DFT results

When trigonal BeCd5S4Te2 (space group P3m1, no. 156) is calculated with r2SCAN, the cell volume per atom is 26.5 Å3/atom.

In the lab, InS (Pnnm) shows a volume of 23.29 Å³/atom (diffraction). We ran r2SCAN+D3(BJ) on InS (space group P63/mmc) and found that its cell volume per atom is 26.5 Å3/atom.